Calculated properties

indium tantalate in Cmcm, #63 (-2.4% (001) biaxial strain, out-of-plane dimension fixed) was studied in HSE06+BSE, where its n at 589 nm including e–h interaction equals 1.974.
Within HSE06+BSE, wurtzite aluminum nitride in P6₃mc, #186 is found to have a n at 589 nm including e–h interaction of 2.226. As measured, AlN (P63mc) has a refractive index of 2.15 (wurtzite, 300 K, infrared).
HfSi₅N₈ in I-4, #82 (+3% (001) biaxial strain) was studied in G0W0+BSE, where its n at 589 nm including e–h interaction equals 2.305.
Within HSE06+BSE, ordered Hf₀.₇₅Zr₀.₂₅O₂ in Pm, #6 is found to have a n at 589 nm including e–h interaction of 2.355.
Within HSE06+BSE, SrHfSn2O6 in F-43m is found to have a n at 589 nm including e–h interaction of 2.491.
Within HSE06+BSE, pyrite-type SiN₂ (ε_[001] = +1.2%, uniaxial) is found to have a n at 589 nm including e–h interaction of 2.340.
Within HSE06+BSE, orthorhombic BeSiN2 in Pna21 (+1.5% biaxial strain in the (001) plane) is found to have a n at 589 nm including e–h interaction of 2.150.
strontium hafnate in Cmcm, #63 (ε_[100] = +1%, uniaxial) was studied in HSE06+BSE, where its n at 589 nm including e–h interaction equals 1.801.
Ga₂AsPO₆ in R3m, #160 was studied in HSE06+BSE, where its n at 589 nm including e–h interaction equals 2.031.
okayamalite (Ca₂B₂SiO₇) was studied in G0W0+BSE, where its n at 589 nm including e–h interaction equals 1.759.
Cd2Al2SiGeO8F2 in C2 (-2.4% uniaxial strain along [010]) was studied in HSE06+BSE, where its n at 589 nm including e–h interaction equals 1.855.
RbCdCl₂Br in P4/mmm, #123 (+2% [001] uniaxial strain, lateral dimensions fixed) was studied in HSE06+BSE, where its n at 589 nm including e–h interaction equals 2.038.
C₈H₄N₂ in P2₁/c, #14 (pressure: 3 GPa) was studied in G0W0+BSE, where its n at 589 nm including e–h interaction equals 1.909.
Within HSE06+BSE, Mg₃SiS₂F₆ in P-3m1, #164 is found to have a n at 589 nm including e–h interaction of 1.947.
Within G0W0+BSE, mercurous fluoride in I4/mmm, #139 (pressure: 1.5 GPa) is found to have a n at 589 nm including e–h interaction of 2.240.
cubic calcium metasilicate perovskite in Pm-3m, #221 (pressure: 9 GPa) was studied in HSE06+BSE, where its n at 589 nm including e–h interaction equals 1.940. In experiments on CaSiO3 (phase not stated) at ambient pressure, the refractive index is 1.62.
Sr₂PbH₈ in C2/m, #12 (lattice fixed to that of Sr₂SnH₈) was studied in G0W0+BSE, where its n at 589 nm including e–h interaction equals 2.241.
t-zirconia was studied in HSE06+BSE, where its n at 589 nm including e–h interaction equals 2.337. Experiment gives ZrO2 (tetragonal, P42/nmc) a refractive index of 2.05 (film, visible region, approximate).
La₃Y₂ScO₉ in P3m1, #156 was studied in HSE06+BSE, where its n at 589 nm including e–h interaction equals 2.185.
Within G0W0+BSE, kyanite (Al₂SiO₅) (+3% [010] uniaxial strain, lateral dimensions fixed) is found to have a n at 589 nm including e–h interaction of 1.699. In the lab, unstrained Al2SiO5 (kyanite, P-1) shows a refractive index of 1.72 (natural mineral).
normal spinel magnesium aluminate (-1.5% (110) biaxial strain, out-of-plane dimension fixed) was studied in HSE06+BSE, where its n at 589 nm including e–h interaction equals 1.798. In the lab, unstrained MgAl2O4 (Fd-3m) shows a refractive index of 1.714 (at 589 nm).
La3Y2LuO9 in P3m1 (-0.75% biaxial strain in the (10-10) plane) was studied in HSE06+BSE, where its n at 589 nm including e–h interaction equals 2.155.
SrPbSn2O6 in P42/mcm was studied in G0W0+BSE, where its n at 589 nm including e–h interaction equals 2.167.
Mg₂Sc₂O₅ in P6₃/mmc, #194 (ε_[1-100] = -3%, uniaxial) was studied in HSE06+BSE, where its n at 589 nm including e–h interaction equals 1.974.